Calculated properties

Sc$_{3}$CdC (Pm$\bar{3}$m) was studied in DFT (PBEsol), where its density of states within about 0.2 eV of the Fermi level equals 1.289 states/eV per atom.
When FeCoPtNi (alloy, Fm-3m) at ambient pressure is measured, the saturation moment per atom is 1.452 μB (50 K, isothermal magnetization). FeCoPtNi (Pmmm) (at 3 GPa) was studied in WC, where its net magnetic moment equals 1.37 μB per atom.
ordered Mg$_{0.25}$Hg$_{0.5}$Zn$_{0.25}$O (Pmmm) (at 16 GPa) was studied in r2SCAN meta-GGA, where its volume equals 11.5 Å³ per atom.
Within DFT (PBEsol), Sc2InGaO6 (R3) (+3% uniaxial strain along [1-100]) (remark: without LO-TO splitting) is found to have a highest zone-center phonon frequency of 624 cm⁻¹.
HgInGaTe$_{4}$ (I$\bar{4}$) was studied in DFT-LDA, where its mean electron effective mass equals 0.06 electron masses.
Within PBE+D3(BJ), ordered Hf$_{0.5}$Zr$_{0.5}$SSe (P$\bar{3}$m1) (+1% uniaxial strain along [1-100]) (remark: doubtful: the gap is so narrow that the bands may be crossed or inverted) is found to have a calculated band gap of 0.10 eV.
Ga6Al2NP7 (Pm) (+0.8% biaxial strain in the (100) plane) was studied in DFT (PBE), where its lattice constant a equals 9.300 Å, its lattice constant b equals 3.848 Å, its lattice constant c equals 9.404 Å, its density equals 3.696 g/cm³, its mean distance to the nearest neighbour equals 2.285 Å and its shortest distance from P to its first shell of neighbours equals 2.349 Å.
MgCdSn2O6 (R3) (+1% biaxial strain in the (0001) plane) was studied in DFT (PBEsol), where its calculated band gap equals 1.59 eV.
Within r2SCAN+rVV10, Na$_{4}$RuIrO$_{6}$ (C2) is found to have a net magnetic moment of 0.25 μB per atom.
Within rVV10, a sheet of GeSb2Se2Te2 (remark: without LO-TO splitting) is found to have a highest zone-center phonon frequency of 185 cm⁻¹.
HfN (P-6m2) (at 5 GPa) was studied in PET-MAD-S 1.6 (machine-learned potential), where its enthalpy relative to the P63/mmc structure equals 361.4 meV/atom.
NaInBr$_{4}$ (P3m1) was studied in LDA+SOC (remark: doubtful: the gap is so narrow that the bands may be crossed or inverted), where its calculated band gap equals 0.12 eV.
Within r2SCAN meta-GGA, Li$_{2}$MnO$_{2}$F (Cc) (-1% biaxial strain in the (001) plane) is found to have a largest spin moment on one atom of 3.327 μB.
As measured, Co2Si (Pnma) has a = 4.906, b = 3.729, c = 7.09 Å (powder, Guinier X-ray diffraction, on the paper's own axes). As measured, Co2Si (α (orthorhombic), Pnma) has a density of 7.42 g/cm³. dicobalt silicide (Pnma) (no spin) was studied in DFT (PBE), where its lattice constant a equals 4.870 Å, its lattice constant b equals 3.702 Å, its lattice constant c equals 7.052 Å, its density equals 7.625 g/cm³ and its mean distance to the nearest neighbour equals 2.303 Å.
Within DFT (PBEsol), Ge$_{7}$C (P3m1) (+1.5% shear strain between [0001] and [1-100]) (remark: doubtful) is found to have a density of states within about 0.4 eV of the Fermi level of 0.125 states/eV per atom.
Within TPSS, ordered Cd$_{0.4}$Zn$_{0.6}$Se$_{0.6}$Te$_{0.4}$ (R3m) (remark: doubtful: the gap is so narrow that the bands may be inverted) is found to have a mean electron effective mass of 0.07 electron masses.
Within DFT (PBE), ordered Mg$_{0.375}$Zn$_{0.625}$O (Imm2) (+1.5% biaxial strain in the (010) plane) is found to have a calculated smallest direct gap of 1.542 eV.
A sheet of WAsBr (+2% biaxial strain in its plane) was studied in DFT (PBEsol) (remark: doubtful), where its electron affinity equals 5.09 eV.
bismuth indate (R$\bar{3}$) was studied in DFT (PBEsol), where its formation energy equals -1.43 eV per atom.
La$_{3}$BiO$_{4}$Cl$_{4}$ (I4mm) was studied in r2SCAN meta-GGA, where its hole mass (harmonic mean over directions) equals 1.958 m_e.
Within MACE-MPA-0 (machine-learned potential), TiW$_{3}$Al$_{2}$C$_{2}$ (P$\bar{3}$m1) (P-3m1 order with 17% unlike pairs) is found to have a formation energy of -0.25 eV per atom.
WMoSi4 (P2) was studied in PET-OMat-S (machine-learned potential), where its formation energy equals -0.36 eV per atom.
Within DFT (PBEsol), TaW$_{4}$Ru$_{3}$ (P4/mmm) is found to have a volume of 15.1 Å³ per atom.
ordered MoSe$_{1.5}$Te$_{0.5}$ (P3m1) (-0.5% uniaxial strain along [11-20]) was studied in SevenNet-0+D3(BJ) (machine-learned potential), where its volume equals 21.2 Å³ per atom.
As measured, unstrained CeO2 (cubic, Fm-3m) has a static permittivity of 26. Within DFT (PBE), ceria (CeO2) (Fm-3m) (+1.5% shear strain between [110] and [001]) is found to have a static dielectric constant of 32.2.
In the lab, unstrained SrCoO3 (cubic perovskite, Pm-3m) shows a = 3.855 Å. In the lab, unstrained SrCoO3 (perovskite, Pm-3m) shows a density of 5.605 g/cm³ (from unit-cell volume). cubic perovskite strontium cobaltite (+1% biaxial strain in the (111) plane) was studied in DFT (PBEsol), where its lattice constant a equals 3.800 Å, its density equals 5.889 g/cm³, its mean distance to the nearest neighbour equals 2.054 Å, its shortest distance from Co to its first shell of neighbours equals 1.900 Å, its longest distance from Co to its first shell of neighbours equals 1.900 Å and its strain normal to the (111) plane equals -0.658 %.
When BaTiO3 (Amm2) is measured, the volume is 12.87 Å³/atom (diffraction). BaTiO3 (Amm2) was studied in DFT (PBEsol), where its volume equals 12.7 Å³ per atom.
Within PBE+D3(BJ), Zr$_{2}$TiSnTe$_{8}$ (P2/m) (+1% uniaxial strain along [100]) is found to have a calculated band gap of 0.00 eV.
Measurements on NdGa (Cmcm) find a volume of 26.04 Å³/atom (diffraction). Within DFT (PBE), CrB-type NdGa is found to have a volume of 26.9 Å³ per atom.
HfTiCoSi$_{2}$ (I$\bar{4}$m2) was studied in SCAN (remark: doubtful: it includes the strain energy of another functional's geometry), where its formation energy equals -0.52 eV per atom.
Within SevenNet-l3i5 (machine-learned potential), B$_{4}$P$_{3}$N (P$\bar{4}$3m) is found to have a Vickers hardness (empirical estimate) of 18.88 GPa, a longitudinal speed of sound in a polycrystal of 10.29 km/s, a transverse speed of sound in a polycrystal of 6.388 km/s and an elastic Debye temperature of 967.6 K.
Within r2SCAN meta-GGA, inverse Heusler Mn$_{2}$CoAl (+2.4% biaxial strain in the (001) plane) is found to have a largest spin moment on one atom of 3.541 μB.